Computed values

titanium molybdenum rhenium selenide (TiMoReSe6) in Cm, biaxially strained by -2.4% in the (010) plane by SCAN → DOS within ~0.2 eV of EF 0.224 states/eV per atom
Y4NO3 in Pm-3m by HSE06 hybrid DFT → DOS within ~0.2 eV of EF 0.228 states/eV per atom, GH 107.0 GPa, VRH Young's modulus 264.8 GPa, elastic stiffness c11 355.5 GPa, elastic stiffness c12 74.09 GPa, elastic stiffness c44 89.04 GPa
Mn2AlB2 MAB phase in Cmmm, -1.2% biaxial strain in the (100) plane by HSE06 hybrid DFT → DOS within ~0.2 eV of EF 0.098 states/eV per atom, spin polarisation of the electronic states near the Fermi level 99.26 %, largest local spin magnetic moment μ_spin 0.616 μ_B, strain energy per atom 4.584 meV atom⁻¹, avg. in-plane stress (+ = tension) -7.126 GPa; vs experimental value: unstrained Mn2AlB2 (Cmmm): ordered moment 0.71 μB (for Mn, 1.6 K, neutron powder diffraction)
NbWCoAl6 in P2 by vdW-DF2 → DOS within ~0.2 eV of EF 0.516 states/eV per atom